DFT results

Q: What does r2SCAN+rVV10 give for RhCo2Fe3 [P-3m1, trigonal]?
A: The average volume per atom is 12 Å³/atom.

Q: What does DFT (r2SCAN) give for HfCaGe2 [P21/m, monoclinic]?
A: The average volume per atom is 21 Å³/atom.

Q: What does DFT (r2SCAN) give for Sn8Mn16Nb7Ta [Pmm2, orthorhombic]?
A: The average volume per atom is 17 Å³/atom.

Task: estimate the DFT (r2SCAN) result for AlBPN [R3m].
Answer: average volume per atom 11 Å³/atom

Q: What does DFT (r2SCAN) give for ScFeAsTe [P3m1]?
A: The average volume per atom is 23 Å³/atom.

Task: estimate the DFT (r2SCAN) result for Fe3CoSb4 [P2/m].
Answer: average volume per atom 18 Å³/atom

Task: estimate the r2SCAN+rVV10 result for Bi2PdMg [P3m1, trigonal].
Answer: average volume per atom 25 Å³/atom

Task: estimate the r2SCAN+U result for CrIn2O3 [Pm, monoclinic].
Answer: average volume per atom 14 Å³/atom

Q: What does DFT (r2SCAN) give for PtFe [Imma, orthorhombic]?
A: The average volume per atom is 14 Å³/atom.
In the lab, PtFe (P4/mmm) shows a volume of 13.70 Å³/atom (diffraction).

Task: estimate the DFT (r2SCAN) result for Bi2Au3Cs3 [Ibam, orthorhombic].
Answer: average volume per atom 42 Å³/atom

Task: estimate the r2SCAN+U result for MnCuSiO4 [Pnma, orthorhombic].
Answer: average volume per atom 11 Å³/atom

Q: What does DFT (r2SCAN) give for AlTiN [P3m1]?
A: The average volume per atom is 12 Å³/atom.

Task: estimate the DFT (r2SCAN) result for TiGe3N5 [P21/m, monoclinic].
Answer: average volume per atom 12 Å³/atom

Task: estimate the r2SCAN+rVV10 result for CrSeI [P3m1, trigonal].
Answer: average volume per atom 26 Å³/atom

Q: What does r2SCAN+U give for OsCrSr2O6 [P-3m1, trigonal]?
A: The average volume per atom is 12 Å³/atom.

Q: What does DFT (r2SCAN) give for Ga2RuTi3Ge3 [Pmmm, orthorhombic]?
A: The average volume per atom is 16 Å³/atom.

Task: estimate the r2SCAN+rVV10 result for YRu3P4 [Pc].
Answer: average volume per atom 16 Å³/atom

Q: What does r2SCAN+U give for NiTeO4 [P21/c]?
A: The average volume per atom is 11 Å³/atom.

Q: What does DFT (r2SCAN) give for In2SiO3 [C2/m, monoclinic]?
A: The average volume per atom is 20 Å³/atom.

Task: estimate the r2SCAN+U result for Mo4Ga2O9 [P-3c1, trigonal].
Answer: average volume per atom 11 Å³/atom

Task: estimate the r2SCAN+rVV10 result for PdNbS3 [C2/m, monoclinic].
Answer: average volume per atom 20 Å³/atom

Task: estimate the r2SCAN+rVV10 result for TlRb2CsAt4 [Pmm2, orthorhombic].
Answer: average volume per atom 48 Å³/atom

Q: What does DFT (PBEsol) give for NiLi [P-6m2, hexagonal]?
A: The average volume per atom is 11 Å³/atom.

Task: estimate the r2SCAN+U+rVV10 result for VSn2O6 [P21, monoclinic].
Answer: average volume per atom 11 Å³/atom